| Formula | Symmetry | Case | Method | Atomic volume [Å3/atom] | experiment |
|---|---|---|---|---|---|
| hexagonal MoSSe | P6₃mc, hexagonal | under biaxial strain of +0.75% in the (0001) plane | DFT (LDA) | 18.3 | - |
| tetragonal AgLiZnS₂ | I4̄m2, tetragonal | - | DFT-PBEsol | 16.8 | - |
| monoclinic SnSi₃O₈ | C2/m, monoclinic | ordered, space group C2/m | DFT-PBEsol | 8.9 | - |
| orthorhombic LiSe₂NbO₇ | Cmcm, orthorhombic | - | r²SCAN+D3(BJ) | 13.2 | - |
| trigonal Ge₂C | P3m1, trigonal | - | DFT-PBEsol | 14.9 | - |
| zinc-blende AlP | F-43m | +1.6% biaxial strain in the (001) plane | PBE+D3(BJ) | 20.6 | - |
| trigonal NaAgCl₂ | P3m1, trigonal | - | DFT (LDA) | 20.2 | - |
| rhombohedral PbSi₄CGe₄ | R3m, rhombohedral | - | DFT-PBEsol | 20.5 | - |
| NiAs-type cobalt arsenide | - | - | DFT-r2SCAN | 13.4 | CoAs (Cmcm): volume = 13.43 Å³/atom (diffraction) |
| cubic MgAg₂In | Fm3̄m, cubic | - | PET-MAD-S 1.6 (machine-learned potential) | 18.8 | - |
| hexagonal CoNbSe₄ | P6̄m2, hexagonal | under biaxial strain of -1% in the (0001) plane | vdW-DF-C09 | 19.2 | - |
| TaW2Mo | C2/c | - | DFT-PBEsol | 16.0 | - |